compound  symmetry  case  functional  remark  highest optical phonon frequency at Γ [1/cm]  experimental value
AgRbF$_{3}$  Pm$\bar{3}$m  -0.5% uniaxial strain along [111]  SevenNet-0 (machine-learned potential)  without LO-TO splitting  330  unstrained AgRbF3 (tetragonal distorted perovskite, I4/mcm): highest zone-centre phonon = 477 cm⁻¹ (powder, 300 K, Raman)